DFT results

Calculations on monoclinic SnGeSb<sub>4</sub>Te<sub>8</sub> [C2/m] with HSEsol (remark: doubtful: the step to a band edge, which was taken from another method's bands, may not hold here) yield a calculated minimum vertical band gap of 0.285 eV.
With DFT-LDA, we obtain for the (11-20) surface of PbAl2HfO6 [P-3m1] (3.5 Å film) a calculated minimum vertical band gap of 2.735 eV.
With hybrid DFT (HSE06), we obtain for R8 silicon(11-20) surface (d<sub>slab</sub> = 16.4 Å, hydrogen termination) a calculated minimum vertical band gap of 0.809 eV. In the lab, bulk Si (phase not stated) shows a smallest direct gap of 3.4 eV (4.2 K, at Γ point).
Calculations on monoclinic Pb<sub>6</sub>S<sub>3</sub>SeTe<sub>2</sub>(100) surface [C2/m] (t<sub>film</sub> = 6.6 Å) with hybrid DFT (HSE06) (remark: doubtful: the step to a band edge, which was taken from another method's bands, may not hold here) yield a calculated minimum vertical band gap of 0.727 eV.
Calculations on chalcopyrite cadmium germanium arsenide(110) surface (t<sub>film</sub> = 4.2 Å) with revTPSS yield a calculated minimum vertical band gap of 1.058 eV. As measured, bulk CdGeAs2 (I-42d) has a band gap of 0.56 eV (295 K, infrared transmission).
With hybrid DFT (HSE06), we obtain for the (11-20) surface of Mg2AsCl [R3m] (8.7 Å film) a calculated minimum vertical band gap of 1.676 eV.
Calculations on the (010) surface of In2Al2BAs5 [Cm] (6.0 Å film) with DFT (PBEsol) yield a calculated minimum vertical band gap of 0.453 eV.
With HSE06@PBE, we obtain for orthorhombic indium aluminum phosphide InAl<sub>2</sub>P<sub>3</sub> [Imm2] a calculated minimum vertical band gap of 2.345 eV.
With DFT (PBE), we obtain for monoclinic ZnSnPAs [Cc] a calculated minimum vertical band gap of 0.214 eV.
Calculations on a (100) slab of tetragonal HfTiO<sub>4</sub> (hafnium titanate) [P-42<sub>1</sub>m] (t<sub>film</sub> = 4.7 Å) with AM05 yield a calculated minimum vertical band gap of 3.684 eV.
With HSE06@PBE, we obtain for tetragonal Na<sub>4</sub>SnS<sub>4</sub> (sodium tetrathiostannate) [P-42<sub>1</sub>c] a calculated minimum vertical band gap of 3.148 eV.
Calculations on α-cristobalite germanium dioxide with HSE06@PBE yield a calculated minimum vertical band gap of 5.355 eV. In experiments on GeO2 (rutile, P42/mnm), the band gap is 4.68 eV (10 K, optical absorption).
Calculations on diamond (carbon) with optB88-vdW yield a calculated minimum vertical band gap of 5.814 eV. In experiments on it, the smallest direct gap is 7.02 eV (diamond, single crystal, 295 K, type IIb, optical).
Calculations on orthorhombic Cd<sub>2</sub>SeS(100) surface [Pmn2<sub>1</sub>] (t<sub>film</sub> = 6.4 Å) with DFT (PBE) yield a calculated minimum vertical band gap of 1.600 eV.
Calculations on monoclinic Ge<sub>4</sub>Si(100) surface [C2/m] (d<sub>slab</sub> = 5.7 Å, hydrogen termination) with HSEsol (remark: doubtful: the cell's symmetry or starting geometry may have kept it from a lower structure) yield a calculated minimum vertical band gap of 2.442 eV. As measured, Si0.2Ge0.8 (hexagonal (lonsdaleite, 2H) random alloy, P63/mmc) has a band gap of 0.57 eV (nanostructure, 4 K, photoluminescence).
Calculations on CdSb-type zinc monoarsenide(100) surface (t<sub>film</sub> = 8.6 Å) with HSE06@PBE yield a calculated minimum vertical band gap of 1.462 eV.